DFT results

Formula	Symmetry	System	Theory	Remark	Result	measured
wurtzite GaSb	P63mc	(0001) biaxial strain, ε∥ = +1%, ε⊥ = 0	DFT-PBEsol	-	strain energy 1.974 meV per atom; average in-plane normal stress (+ tensile, − compressive) 1.188 GPa	-
stannite Cu2CdSnSe4	I-42m	-2.4% biaxial strain in the (001) plane	PET-OMAD-S (machine-learned potential)	-	cell volume per atom 23.6 Å³ per atom	unstrained Cu2CdSnSe4 (I-42m): volume = 24.26 Å³/atom (diffraction)
ordered Hg0.5Zn0.5S	P3m1	-	PBE+D3(BJ)	-	elastic constant C13 45.67 GPa; elastic constant C33 124.1 GPa; elastic constant C44 18.28 GPa; Poisson's ratio (Hill) 0.352; longitudinal wave speed cL in a polycrystal 3.869 km s⁻¹; polycrystalline shear wave velocity 1.850 km s⁻¹	-
Sc3GaO6	R3	+1.2% strain applied along the [1-100] axis	DFT (LDA)	doubtful	mh* (harmonic average over directions) 1.317 m_0	-